{"compound": "Ge2InSbTe5", "space_group": "P3m1", "system": "+1.6% uniaxial strain along [1-100]", "method": "r²SCAN+rVV10", "electronic density of states near the Fermi level (within about 0.2 eV) [states/eV per atom]": 0.269, "E(ε) − E(0) [meV/atom]": 1.133, "uniaxial tensile stress (negative in compression) [GPa]": 0.825}
{"compound": "O1 S1 Ti2", "space_group": "Imm2", "system": "uniaxial [100] strain of +2%, laterally clamped", "method": "DFT-PBEsol", "average nearest-neighbor distance ⟨dNN⟩ [Å]": 2.257, "minimum distance from O to its nearest neighbors [Å]": 2.222, "distance from oxygen to the furthest atom in its first coordination sphere [Å]": 2.222}
{"compound": "La2TiCo16", "space_group": "R3m", "method": "DFT-PBE", "average volume per atom [A^3/atom]": 13.3}
{"compound": "KSrNbPO6", "space_group": "F-43m", "method": "revTPSS", "remark": "doubtful: it includes the strain energy of another functional's geometry", "enthalpy of formation [eV atom⁻¹]": -2.28}
{"compound": "ordered In0.5Ga0.5Sb", "space_group": "P3m1", "system": "-3% biaxial strain parallel to (0001)", "method": "PET-OMat-S (machine-learned potential)", "lowest zone-center optical phonon frequency (negative if imaginary) [cm^-1]": 31.15}
{"compound": "Co1 W1", "space_group": "P-6m2", "method": "DFT-PBEsol", "magnetic moment per atom [Bohr magnetons per atom]": 0.21}
{"compound": "full-Heusler VFe2Al", "system": "uniaxial [001] strain of -4.5%, laterally clamped", "method": "DFT-r2SCAN", "lowest zone-center optical phonon frequency (negative if imaginary) [cm^-1]": 267.3}
{"compound": "ordered Hf0.5Ti0.5O2", "space_group": "P2_1/m", "system": "+2.4% biaxial strain parallel to (010)", "method": "DFT-PBE", "me* [mₑ]": 1.47}
{"compound": "Ga1 Ge2 V1", "space_group": "P3m1", "method": "DFT-PBE", "enthalpy of formation [eV atom⁻¹]": 0.27}
{"compound": "TaN", "space_group": "P-62m", "system": "+1.5% biaxial strain in the (10-10) plane, other dimensions held", "method": "r²SCAN+rVV10", "electronic density of states near the Fermi level (within about 0.2 eV) [states/eV per atom]": 0.090}
{"compound": "Co3 In2 Pd3 Sn2", "space_group": "Pmm2", "method": "DFT-r2SCAN", "magnetic moment per atom [Bohr magnetons per atom]": 0.42}
{"compound": "HoMn9Ge2", "space_group": "I41/amd", "method": "DFT-PBE", "average volume per atom [A^3/atom]": 13.0}
{"compound": "Ca2 Cl5 Hf2 Sn1", "space_group": "Immm", "method": "PET-OMat-S (machine-learned potential)", "B0 [GPa]": 48}
{"compound": "BaSrHfZrO6", "space_group": "Pmmm", "system": "+0.75% shear strain between [001] and [010]", "method": "DFT-PBE", "remark": "doubtful: the cells may differ in a second way, such as a distortion that only some of them made, so their differences needn't come from the stated change", "computed minimum direct band gap [eV]": 3.647}
{"compound": "GeSiO4", "space_group": "P2", "system": "-1.5% uniaxial strain along [001], other dimensions held", "method": "DFT-r2SCAN", "static εr": 5.2}
{"compound": "Cs2 Ge1 I6 Pb1", "space_group": "P4/mmm", "system": "3 GPa", "method": "AM05", "me* [mₑ]": 0.09}
{"compound": "In4Ga2PAs5", "space_group": "C2", "system": "-0.75% biaxial strain in the (001) plane", "method": "DFT-PBEsol", "E(ε) − E(0) [meV/atom]": 0.845, "average in-plane normal stress (+ tensile, − compressive) [GPa]": -0.665}
{"compound": "O10 Sb1 Ta1 V2", "space_group": "Pm", "method": "DFT-PBE", "theoretical density [g/cm³]": 5.046, "average nearest-neighbor distance ⟨dNN⟩ [Å]": 1.816, "lattice constant a [Å]": 3.898, "unit-cell edge length b [Å]": 3.798, "unit-cell edge length c [Å]": 12.55, "conventional unit cell angle β [degrees]": 90.04}
{"compound": "Ge1 N8 Si2 Sn3", "space_group": "Pm", "method": "DFT-PBEsol", "remark": "doubtful", "harmonic average of the effective mass of holes over crystal directions [mₑ]": 1.494}
{"compound": "Ge3Si3N8", "space_group": "P-6", "system": "-1.5% biaxial strain in the (0001) plane", "method": "DFT-PBEsol", "lattice constant a [Å]": 7.716, "unit-cell edge length c [Å]": 3.015, "theoretical density [g/cm³]": 4.425, "average nearest-neighbor distance ⟨dNN⟩ [Å]": 1.753, "minimum distance from Ge to its nearest neighbors [Å]": 1.812, "distance from germanium to the furthest atom in its first coordination sphere [Å]": 1.839}
{"compound": "caesium magnesium fluoride", "space_group": "Pm-3m", "system": "under biaxial strain of +2.4% in the (001) plane, other dimensions fixed", "method": "DFT-PBE", "E(ε) − E(0) [meV/atom]": 7.177, "average in-plane normal stress (+ tensile, − compressive) [GPa]": 2.856}
{"compound": "gallium monoarsenide", "system": "-2% biaxial strain parallel to (001)", "method": "DFT (LDA)", "average volume per atom [A^3/atom]": 21.7, "experiment": "unstrained GaAs (F-43m): volume = 22.59 Å³/atom (diffraction)"}
{"compound": "stannite-type Cu2ZnGeTe4", "method": "DFT (LDA)", "average volume per atom [A^3/atom]": 25.6}
{"compound": "Al2 In1 N5 Sc2", "space_group": "Immm", "system": "6 GPa", "method": "DFT-PBEsol", "lattice constant a [Å]": 3.063, "unit-cell edge length b [Å]": 4.380, "unit-cell edge length c [Å]": 15.21, "theoretical density [g/cm³]": 5.350, "average nearest-neighbor distance ⟨dNN⟩ [Å]": 2.102}